First-principles data

Formula	Symmetry	Case	expt.	Method	Remark	Result
cadmium mercury zinc selenide (CdHg₄ZnSe₆)	Cm	-	-	MACE-MPA-0 (machine-learned potential)	-	ΔE_f -0.36 eV per atom
Pt2Si3	P63/mmc	(0001) surface, 12.1 Å film	-	optB88-vdW	doubtful: it includes the strain energy of another functional's geometry	surface energy γ 1.21 J/m2
indium scandium gallium oxide (In₂ScGaO₆)	R3	-	-	DFT (PBE)	-	V/N 12.1 Å^3/atom
tetragonal FeS	-	2D form, layer number N = 1	-	rVV10	-	ΔE_f -0.46 eV per atom
marcasite-type FeSe₂	Pnnm	arsenic incorporated on the selenium sublattice, 1 of 16 replaced	-	MACE-MPA-0 (machine-learned potential)	-	substitutional energy 0.10 eV
(0001)-oriented intermetallic BaPb₃ surface	R3̄m	14.3 Å slab	-	DFT (PBEsol)	-	electron work function 3.23 eV
tin zinc selenide (SnZnSe₂)	R3m	2D form, 2-layer stack	-	DFT-LDA	doubtful	CBM depth below vacuum 5.83 eV
Bi2 S3 Sb2 Te3	Cm	-	-	HSE06@PBE	-	calculated energy gap 0.77 eV
AgCuNiSn	Pmn21	(100) surface, 4.5 Å film	-	DFT (PBE)	-	N(E) within ~0.2 eV of E_F 0.554 states/eV per atom
Al4 S2 Se1 Te1	P3m1	silicon incorporated on the aluminum sublattice (site 3 of 4), 1 of 16 replaced	-	PBE+rVV10L	doubtful	M_tot per cell 0.001 Bohr magnetons; largest local magnetic moment (spin contribution) 0.000 Bohr magnetons
ScCu2GaO4	P-3m1	Hg substituting for Ga, 1 in 4	-	r2SCAN+D3(BJ)	-	substitutional energy 4.96 eV
sodium tin phosphide (NaSnP)	P6₃mc	(112̄0) face, 5.8 Å slab	-	r2SCAN meta-GGA	-	CBM depth below vacuum 3.27 eV
(100)-oriented tetragonal HfO₂ surface	-	8.9 Å slab	-	vdW-DF-cx	-	IP 5.06 eV
Mn3Ge	Pm-3m	-	a = 3.802 Å (powder, X-ray Rietveld refinement)	DFT (PBEsol)	-	lattice constant a 3.601 Å; theoretical density 8.442 g/cm3; avg. NN distance r_NN 2.546 Å; min. internuclear distance 2.546 Å
TaP	I41md	(110) surface, 4.7 Å film	-	r2SCAN meta-GGA	doubtful: it includes the strain energy of another functional's geometry	surface energy γ 2.11 J/m2
(110)-oriented chalcopyrite CuInSe₂ surface	-	4.2 Å slab	-	PBE+D3(BJ)	doubtful: it includes the strain energy of another functional's geometry	surface energy γ 0.54 J/m2
Li2HfO3	C2/m	Nb substituting for Hf, 16.7% Nb	-	HSE06 hybrid DFT	doubtful	M_tot per cell 1 Bohr magnetons; largest local magnetic moment (spin contribution) 0.792 Bohr magnetons
MgCdZnO3	P-3m1	-	-	DFT (PBE)	-	lattice constant a 3.137 Å; unit-cell edge length c 15.65 Å
indium telluride (In₂Te₅)	-	2D form	-	HSE06@PBE	-	IP 5.31 eV
(110)-oriented cubic BAs surface	-	15.3 Å slab	-	DFT (PBE)	-	surface energy γ 1.47 J/m2
(112̄0)-oriented WC-type VN surface	P6̄m2	6.9 Å slab	-	RPBE	doubtful: it includes the strain energy of another functional's geometry	surface energy γ 2.98 J/m2
Ga4 N3 P1	P4̄3m	selenium incorporated on the phosphorus sublattice, 1 of 4 replaced	-	PET-MAD-S 1.6 (machine-learned potential)	-	substitutional energy 0.02 eV
InGaNAs	R3m	neutral Ga vacancy, 28-atom cell	-	DFT (PBEsol)	-	maximum atomic displacement in the host lattice 0.483 Å
titanium tungsten nickel silicide (Ti₂WNiSi₄)	Pm	-	-	DFT (PBE)	-	V/N 14.3 Å^3/atom
intermetallic ZrW₂	Fd3̄m	neutral tungsten-on-zirconium antisite, 24-atom supercell, W-rich conditions	-	MACE-MPA-0 (machine-learned potential)	-	defect formation enthalpy ΔH_f 1.38 eV
ZrTiVN3	P3m1	neutral Zr-on-V antisite, 24-atom cell, from the pure elements	-	MACE-MPA-0 (machine-learned potential)	-	defect formation enthalpy ΔH_f -0.83 eV
lithium tantalum niobium oxide (Li₂TaNbO₆)	R3	neutral niobium-on-tantalum antisite, 40-atom supercell, referenced to the pure elements	-	MACE-MPA-0 (machine-learned potential)	-	defect formation enthalpy ΔH_f 1.07 eV
hafnium tantalum carbide (HfTa₂C₃)	P3̄m1	-	-	AM05	-	N(E) within ~0.4 eV of E_F 0.273 states/eV per atom
tantalum nitride (TaN)	P6̄2m	(101̄0) face, 15.0 Å slab	TaN (phase not stated): work function 4.3 eV (film, approximate, gate metal)	optB88-vdW	-	electron work function 3.67 eV
(010)-oriented ordered NiGe₀.₅Si₀.₅ surface	Pmc2₁	11.2 Å slab	-	DFT (PBEsol)	-	avg. NN distance r_NN 2.281 Å; z_max − z_min of the slab's atomic positions 9.800 Å; min. internuclear distance 2.216 Å
CuPt-ordered Ga2AsSb	R3m	neutral As-on-Ga antisite (next to 1 As and 3 Sb), 28-atom cell	-	DFT (PBE)	-	N(E) within ~0.4 eV of E_F 0.136 states/eV per atom
indium gallium zinc oxide (InGaZnO₄)	R3m	(112̄0) face, 6.7 Å slab	bulk InGaZnO4 (R-3m): band gap 3.5 eV (single crystal)	HSE06@PBE	-	calculated energy gap 3.06 eV